According to PBE, RbFe₂Bi₂ intermetallic [#139] (nonmagnetic calculation) has a D(E) averaged from about 0.4 eV below to about 0.4 eV above E_F of 1.298 states/eV per atom.
At the PBE level, Ru₄GeSi₃ [#6] shows a D(E) averaged from about 0.2 eV below to about 0.2 eV above E_F of 0.713 states/eV per atom.
According to PW91, IrAgCu intermetallic [#156] (constrained to the CoAgCu lattice) has a calculated energy gap of 0.0 eV.
At the revPBE level, a 2D slab of SnGeTe₂ (biaxially strained in plane by +4%) shows a harmonic mean of the directional hole effective masses of 0.230 m_0.
At the r²SCAN level, the lead tin titanium oxide Pb₂SnTiO₆ [#99] (biaxially strained by -2% in the (001) plane) shows a mean atomic volume of 13 Å³/atom.
At the LDA level, CuAu-I-type MnPt (strained +1.5% in shear between [100] and [001]) shows a net spin moment of 0.0 μB per atom.
According to HSE06@PBE, Zn₂PI [#160] (at 1 gigapascals) has a calculated energy gap of 1.9 eV.
At the r²SCAN level, tetragonal Nb₅Ge₃ shows a D(E) averaged from about 0.4 eV below to about 0.4 eV above E_F of 0.399 states/eV per atom.
At the r²SCAN level, bcc elemental iron shows a bulk modulus B of 168 GPa. In the lab, it shows a bulk modulus of 170 GPa (α).
According to PBEsol, aluminium oxide [#164] has a mean atomic volume of 10 Å³/atom. In the lab, Al2O3 (R-3c) shows a volume of 8.48 Å³/atom (diffraction).
According to PET-OMAD-S+D3(BJ) (machine-learned potential), clinocervantite (antimony(III,V) oxide) has a minimum optical phonon frequency ω_min at the Γ point (imaginary modes negative) of 79.11 cm-1.
At the SCAN level, the hafnium zirconium selenide HfZr₃Se₈ [#115] (remark: doubtful: it includes the strain energy of another functional's geometry) shows a formation energy per atom of -1.2 eV atom⁻¹.